First-principles data

Task: estimate the rev-vdW-DF2 result for ordered W₀.₂₅Mo₀.₇₅S₂ [#25] (+2% biaxial strain in the (010) plane).
Answer: theoretical E_gap 0.64 eV

Task: estimate the HSE06@PBE result for ordered AlP₀.₇₅As₀.₂₅ [#38] (+2% biaxial strain in the (001) plane).
Answer: theoretical E_gap 2.00 eV

Experiment gives unstrained ZrS (NaCl type, Fm-3m) a band gap of 0 eV (a metal, no gap).
Q: What does rev-vdW-DF2 give for ZrS [P4/nmm] (-1.5% biaxial strain in the (001) plane)?
A: The theoretical E_gap is 0.00 eV.

Task: estimate the HSE03 result for Pb₃S₂Te [#139].
Answer: theoretical E_gap 0.28 eV

Q: What does rSCAN give for Cu₂SrS₂ [#139]?
A: The theoretical E_gap is 1.38 eV.

Q: What does DFT (r2SCAN) give for CuLi₄AsF₃ [#191]?
A: The theoretical E_gap is 0.00 eV.

Q: What does revTPSS give for Ni₉Fe₂Mn [#65]?
A: The theoretical E_gap is 0.00 eV.

Task: estimate the PBEsol+D3 result for SiPCl [#1] (+0.8% uniaxial strain along [001]).
Answer: theoretical E_gap 0.74 eV

Q: What does HSE06@PBE give for LuYSi₂O₇ [#5]?
A: The theoretical E_gap is 6.52 eV.

Q: What does DFT (PBE) give for HfSiC₂ [#160] (+2% biaxial strain in the (0001) plane)?
A: The theoretical E_gap is 1.30 eV.

Task: estimate the DFT (LDA) result for Pb₃Ge [#12].
Answer: theoretical E_gap 0.00 eV

Experimentally, unstrained SnS2 (P-3m1) has a band gap of 2.2 eV (298 K, direct).
Task: estimate the HSE06@PBE result for 2H-SnS₂ (-0.5% biaxial strain in the (0001) plane).
Answer: theoretical E_gap 2.07 eV

Task: estimate the DFT (r2SCAN) result for Ga₂AlSb₃ [#119].
Answer: theoretical E_gap 0.85 eV

In experiments on TiSnO3 (R-3), the band gap is 1.82 eV (powder, diffuse reflectance).
Q: What does HSEsol give for cubic TiSnO₃ [#221]?
A: The theoretical E_gap is 1.96 eV.

Q: What does LDA (VWN) give for Heusler YAu2In [Fm-3m]?
A: The theoretical E_gap is 0.00 eV.

Q: What does HSE06@PBE give for InAl2N3 [Cm]?
A: The theoretical E_gap is 2.81 eV.